Within PET-MAD-S 1.6 (machine-learned potential), In2AlNSb2 (I-4m2, #119) (remark: without LO-TO splitting) is found to have a highest zone-center phonon frequency of 380 cm⁻¹. AlB6N4P3 (Cm, #8) was studied in PET-MAD-S 1.6 (machine-learned potential) (remark: doubtful: it relaxed to a cell whose proportions differ from the given one's by over 8%; without LO-TO splitting), where its highest zone-center phonon frequency equals 1144 cm⁻¹. beta-NaS ((0001) plane strained biaxially by +1%) was studied in GGA-PBEsol (remark: without LO-TO splitting), where its highest zone-center phonon frequency equals 442 cm⁻¹. Measurements on unstrained NaS (P63/mmc) find a highest zone-centre phonon of 450 cm⁻¹ (powder, Raman). Ca3PSb (Pmm2, #25) was studied in PET-MAD-S 1.6 (machine-learned potential) (remark: without LO-TO splitting), where its highest zone-center phonon frequency equals 282 cm⁻¹. Mg4SSe2Te (P3m1, #156) was studied in GGA-PBE (remark: without LO-TO splitting), where its highest zone-center phonon frequency equals 350 cm⁻¹. Within Stillinger-Weber (force field), Cd5S4Se (Cm, #8) (remark: without LO-TO splitting) is found to have a highest zone-center phonon frequency of 378 cm⁻¹. Within GGA-PBE, NiAl2B6 (R-3m, #166) (remark: without LO-TO splitting) is found to have a highest zone-center phonon frequency of 932 cm⁻¹. TiSi (Cmmm) (-1.6% uniaxial strain along [001]) was studied in GGA-PBE (remark: without LO-TO splitting), where its highest zone-center phonon frequency equals 363 cm⁻¹.